crystal & symmetry & system & expt. & theory & remark & result \\
\hline
TiMoC & P3m1 & - & - & PET-OMat-S (machine-learned potential) & - & elastic stiffness constant C$_{44}$ 65.60 GPa; Poisson's ratio (Hill) 0.317; polycrystalline longitudinal elastic wave velocity v$_{l}$ 6.933 km/s; v$_{t}$ (polycrystal) 3.590 km/s; Debye temperature Θ$_{D}$ from the average sound velocity 513.0 K \\
tetragonal TaSrO$_{2}$Se & P4/mmm & - & - & DFT (LDA) & - & volume per atom 16.7 Å³/atom \\
B20 RuSi & - & - & - & DFT-PBE & doubtful: the gap is so narrow that the bands may be inverted & electron effective mass m* 1.02 m_e \\
CuAu-ordered Ga$_{0.5}$Al$_{0.5}$N & P$\bar{4}$m2 & -1% (001) biaxial strain & - & SCAN & - & E$_{strained}$ − E$_{unstrained}$ 3.036 meV/atom; avg. in-plane stress (+ = tension) -2.798 GPa \\
orthorhombic In$_{4}$PAs$_{2}$Sb & Amm2 & - & - & SevenNet-l3i5+D3(BJ) (machine-learned potential) & - & volume per atom 29.3 Å³/atom \\
monoclinic Nb$_{4}$Ti$_{4}$C$_{5}$ & Cm & - & - & PET-OMat-S (machine-learned potential) & - & volume per atom 13.0 Å³/atom \\
trigonal ordered Mg$_{0.25}$Zn$_{0.75}$O & P3m1 & +2% (0001) biaxial strain & Mg0.25Zn0.75O (alloy, wurtzite, P63mc): band gap 3.8 eV (film, 300 K, optical absorption) & GW (G0W0@PBEsol) & - & calculated smallest direct gap 2.514 eV \\
HgPbSe$_{2}$ & - & two-dimensional (2D) nanosheet, biaxially strained in plane by +1.5% & - & GLLB-SC & - & direction-averaged hole mass m$_{h}$ (harmonic mean) 1.105 m_e \\
monoclinic MoAs$_{2}$ & C2/m & initial structure: C2 & - & WC & - & DOS within ~0.2 eV of E$_{F}$ 0.347 states/eV per atom \\
KNa4AgSb2 & R-3m & - & - & DFT (r2SCAN) & - & electron effective mass m* 0.52 m_e \\
orthorhombic TiNb$_{2}$HfO$_{8}$ & Pmm2 & - & - & SevenNet-l3i5 (machine-learned potential) & - & lowest ω$_{opt}$(Γ) (< 0 if imaginary) -67.25 cm^-1 \\
wurtzite InSb & - & Cmc21 symmetry before relaxation & InSb (F-43m): shear modulus 23 GPa (isotropic average); InSb (zincblende, F-43m): Young's modulus 61.9 GPa (isotropic polycrystal average) & DFT-PBE & - & Hill-averaged shear modulus G$_{H}$ 18.69 GPa; E$_{VRH}$ 47.93 GPa; elastic stiffness constant C$_{11}$ 63.85 GPa; elastic stiffness constant C$_{12}$ 26.61 GPa; elastic stiffness constant C$_{13}$ 18.51 GPa; elastic stiffness constant C$_{33}$ 75.01 GPa \\
scheelite HfGeO$_{4}$ & - & 20 GPa & - & DFT (r2SCAN) & - & electron effective mass m* 0.84 m_e \\
LaGaO3 & Imma & - & LaGaO3 (orthorhombic perovskite, Pnma): band gap 4.4 eV & hybrid DFT (HSE06) & - & calculated smallest direct gap 5.024 eV \\
tetragonal Hf$_{2}$SrCaO$_{6}$ & P4/mmm & 3 GPa & - & DFT-PBE & - & a-axis lattice constant 4.096 angstrom; lattice parameter c 8.191 angstrom; density 7.017 g/cm^3; average nearest-neighbour interatomic distance 2.212 angstrom; average of the 12 shortest interatomic distances from the Ca site 2.881 angstrom \\
tetragonal TiPbO$_{3}$ & - & [110] axis strained by +1.5%, remaining dimensions unchanged & - & GW (G0W0@LDA) & - & calculated band-gap energy 3.57 eV \\